DFT results

When ordered PdSi0.25Ge0.75 (space group Pm) is calculated with MACE-MPA-0 (machine-learned potential), the incompressibility is 116 GPa.
We ran PET-MAD-S 1.6 (machine-learned potential) on ordered Hf0.5Ti0.5Te2 (space group Pc) and found that its incompressibility is 63 GPa.
When Sr2GaSbO6 (space group P4/mmm) is calculated with PBE, the incompressibility is 139 GPa.
When AlB2-type zirconium diboride (space group P6/mmm) is calculated with PBEsol, the incompressibility is 251 GPa. Experiment gives ZrB2 (P6/mmm) a bulk modulus of 240.1 GPa (single crystal, 300 K, rectangular parallelepiped resonance).
When InGa2AlO6 (space group Cm) is calculated with MACE-MPA-0+D3(BJ) (machine-learned potential), the incompressibility is 142 GPa.
We ran PET-OMAD-S (machine-learned potential) on YIn3N4 (space group Pm-3m) and found that its incompressibility is 159 GPa.
When Cd2STe (space group R3m) is calculated with PET-OMat-S (machine-learned potential), the incompressibility is 41 GPa.
When Cu2ZnPbS4 (space group I-42m) is calculated with PET-OMAD-S (machine-learned potential), the incompressibility is 69 GPa.
When MgZnSi2O6 (space group R3) is calculated with MACE-MPA-0+D3(BJ) (machine-learned potential), the incompressibility is 197 GPa.
We ran r2SCAN on cubic hafnium oxide and found that its incompressibility is 279 GPa. In the lab, HfO2 (PbCl2 type, Pnma) shows a bulk modulus of 340 GPa.
When Ta2NbC3 (space group C2/c) is calculated with PET-OMat-S (machine-learned potential), the incompressibility is 306 GPa.
When In4AsPN2 (space group P-42m) is calculated with PBEsol, the incompressibility is 87 GPa.
We ran PBEsol on hafnium(IV) nitride (Hf3N4) (space group I-43d) and found that its incompressibility is 136 GPa. In experiments on Hf3N4 (phase not stated), the bulk modulus is 227 GPa.
We ran PBE on alpha-germanium telluride and found that its incompressibility is 33 GPa. Measurements on GeTe (R3m) find a bulk modulus of 36.7 GPa (resonant ultrasound spectroscopy at room temperature).
When La2Sb (space group I4/mmm) is calculated with PBEsol, the incompressibility is 57 GPa.
When KLaSn2O6 (space group P4/mmm) is calculated with MACE-MPA-0 (machine-learned potential), the incompressibility is 148 GPa.
We ran PET-OMat-S (machine-learned potential) on Cu4CdCaSn2S8 (space group P-42m) and found that its incompressibility is 60 GPa.
When GeSSe (space group P-3m1) is calculated with PBE+D3(BJ), the incompressibility is 40 GPa.
When ordered Sn0.5Si0.5O2 (space group Pmma) is calculated with rigid-ion Morse (force field), the incompressibility is 97 GPa.
When fcc tin is calculated with GFN1-xTB (tight binding), the incompressibility is 187 GPa. In the lab, Sn (tetragonal, I41/amd) shows a bulk modulus of 55.4 GPa (298 K).
When NaAg3Li4S4 (space group P-43m) is calculated with LDA, the incompressibility is 60 GPa.
When MgSnCSe (space group R3m) is calculated with LDA, the incompressibility is 52 GPa.
We ran MACE-MPA-0 (machine-learned potential) on MgCdSn2O4 (space group Pm) and found that its incompressibility is 49 GPa.
When ordered Ge0.875Si0.125 (space group Pmn21) is calculated with PBEsol, the incompressibility is 71 GPa.